DFT results

Calculations on PbCdSnSe3 [P3m1] with hybrid DFT (HSE06) yield an elastic Debye temperature of 191.7 K. With DFT (LDA), we obtain for AlScGe₂O₇ [C2] (remark: doubtful: it includes the strain energy of another functional's geometry) an energy of formation of -2.69 eV/atom. Calculations on Sn3SSe3Te2 [P3m1] (on the lattice of Pt3SSe3Te2) with DFT (LDA) (remark: doubtful: it relaxed to a cell whose proportions differ from the given one's by over 8%) yield a density of states within about 0.2 eV of the Fermi level of 0.340 states/eV per atom. Calculations on AlB2-type ScB₂ [P6/mmm] with hybrid DFT (HSE06) yield a density of states within about 0.4 eV of the Fermi level of 0.214 states/eV per atom. Calculations on LiAgGa₂Se₃Te [P1] with N12 yield a calculated band gap of 1.22 eV. With PET-OMAD-S+D3(BJ) (machine-learned potential), we obtain for ZrSSe [P3m1] a volume of 21.5 Å³/atom. Calculations on Sn₂GeSi₉ [P3m1] (-1.2% uniaxial strain along [0001]) with DFT (r2SCAN) yield a lowest optical phonon at the zone centre (negative if imaginary) of 41.46 cm⁻¹. Calculations on Co₂SnSi₂ [P3̄m1] (on the lattice of Co2AlSi2) with DFT (r2SCAN) yield a mean distance to the nearest neighbour of 2.192 Å and a mean distance from the Sn site to its 6 nearest neighbours of 2.387 Å. With DFT-PBEsol, we obtain for In3Ga2AsP4 [Imm2] a bulk modulus of 70 GPa. Calculations on Cs₄OCl₂ [I4/mmm] with SevenNet-l3i5 (machine-learned potential) yield an energy of formation of -1.53 eV/atom. Calculations on Sn₂ClF₅ [I4mm] with DFT (LDA) yield a lowest optical phonon at the zone centre (negative if imaginary) of -47.88 cm⁻¹. With hybrid DFT (HSE06), we obtain for AlPbO₃ [P3̄1m] a volume of 14.7 Å³/atom. Calculations on A15 V₃Pb with DFT (r2SCAN) yield a volume of 15.5 Å³/atom. In the lab, it shows a volume of 15.04 Å³/atom (diffraction). With rVV10, we obtain for ZnAsI [Cmcm] a volume of 30.3 Å³/atom. Calculations on Bi₂SnO₅ [Cmc2₁] with DFT (LDA) yield a volume of 15.2 Å³/atom. Calculations on W₂RuIr [I4/mmm] with DFT (r2SCAN) yield an energy of formation of -0.12 eV/atom.